1. Ba2NiIrO6 (C2/m): r2SCAN+U formation energy per atom -2.00 eV atom⁻¹
2. vanadium pentoxide (C2/m): HSE calculated smallest direct band-gap energy Eg,dir 3.75 eV; vs lab value: V2O5 (Pmmn): smallest direct gap = 2.3 eV (powder, diffuse reflectance)
3. MnF4 (P-1): r2SCAN+U (remark: the magnetic order is undecided) highest magnetic moment on any atom 2.35 μB, net magnetization 0.00 T, energy gain of the FM state over the most stable alternative spin configuration -6 meV per magnetic atom
4. NaCoSnO4 (P-6): r²SCAN D_calc 5.98 g cm⁻³, energy relative to competing phases 77 meV/atom
5. Gd2ONF (P-3m1): r²SCAN net magnetic moment μ 0.00 Bohr magnetons per atom
6. silver hydrosulfide (P41): r²SCAN formation energy per atom -0.15 eV atom⁻¹
7. Co2Pt (Cmcm): r²SCAN calculated band gap 0.00 eV
8. La2Rh3IrSi4 (Ibam): r²SCAN V/N 17.6 A^3/atom
9. U4B3C5 (Pmm2): r²SCAN (remark: the magnetic order is undecided) net magnetic moment μ 0.24 Bohr magnetons per atom
10. iron(III) fluoride (P6/mmm): r2SCAN+U highest magnetic moment on any atom 4.09 μB, net magnetization 0.00 T, energy gain of the FM state over the most stable alternative spin configuration -124 meV per magnetic atom; vs lab value: ordered moment = 4.07 μB (hexagonal tungsten bronze, for Fe, neutron diffraction); FeF3 (R-3c): saturation magnetisation = 0.004 T (300 K, weak net moment of antiferromagnet)
11. Rb2NaIrBr6 (P-3m1): HSE calculated band gap 3.13 eV
12. Zr5Bi3O (P63/mcm): GGA-PBEsol D_calc 10.02 g cm⁻³, DOS at the Fermi level 0.41 per eV per atom
13. Nb7C8 (Fm-3m): r²SCAN formation energy per atom -0.33 eV atom⁻¹
14. ZrTiAs (P-62m): GGA-PBEsol net magnetic moment μ 0.00 Bohr magnetons per atom
15. Mn2CoGe2 (I4/mmm): r²SCAN formation energy per atom 0.02 eV atom⁻¹
16. ordered Sc0.25Ga0.75N (Pm-3m), gap: HSE06, wavelength: 589, thickness: 500: r2SCAN with independent particles and HSE06's gap, at long wavelengths zero-frequency IPA refractive index n(0) 2.71, static birefringence Δn (IPA) 0.000
17. Ba2La2NiTe2O12 (R-3): r2SCAN+U D_calc 6.76 g cm⁻³, energy relative to competing phases -7 meV/atom
18. CrRuP4 (P2/m): r2SCAN+rVV10 D_calc 5.23 g cm⁻³, energy relative to competing phases 66 meV/atom, cohesive energy per atom 4.64 eV atom⁻¹
19. HfGeN2 (R3m): GGA-PBE V/N 14.4 A^3/atom
20. KNiH3 (Pm-3m): r²SCAN D_calc 3.43 g cm⁻³, energy relative to competing phases 145 meV/atom, cohesive energy per atom 2.61 eV atom⁻¹
21. silver indium telluride (Fm-3m): r²SCAN formation energy per atom 0.15 eV atom⁻¹; vs lab value: AgInTe2 (I-42d): formation enthalpy = -115.1 kJ/mol, or -0.2982 eV/atom (powder, 298 K, solid-state EMF at 420-489 K)
22. CsLaIrO6 (P312): GGA-PBE formation energy per atom -1.48 eV atom⁻¹
23. sulvanite-type copper tantalum sulfide: DD-r2SCANH with spin-orbit coupling calculated band gap 3.15 eV; vs lab value: band gap = 2.83 eV (powder, optical spectroscopy)
24. Ca3LaAs3 (R3c): r²SCAN formation energy per atom -1.51 eV atom⁻¹
25. LiNi2Al (I4/mmm): r²SCAN net magnetic moment μ 0.00 Bohr magnetons per atom
26. hexavanadium tridecaoxide (C2/m): GGA-PBE net magnetic moment μ 0.21 Bohr magnetons per atom
27. AlCrO3 (R-3), element: Cr: PBEsol+U+V mean Hubbard parameter U from linear-response calculations 6.39 eV, metal–ligand Hubbard ⟨V⟩ (LR) 0.97 eV, PBEsol+U+V d-orbital weight at the VBM 15 %
28. LiZn2AlTe4 (I-42m): r²SCAN net magnetic moment μ 0.00 Bohr magnetons per atom
29. BeB2O4 (I-42d): GGA-PBE D_calc 3.35 g cm⁻³, cohesive energy per atom 6.46 eV atom⁻¹
30. Ba2Os2Ir2B (Imm2): r²SCAN net magnetic moment μ 0.00 Bohr magnetons per atom
31. CoCrMoO6 (P42nm): r2SCAN+rVV10 highest magnetic moment on any atom 2.22 μB, net magnetization 0.00 T, energy gain of the FM state over the most stable alternative spin configuration -9 meV per magnetic atom
32. TlReOCl5 (Cc): r2SCAN+rVV10 calculated band gap 0.88 eV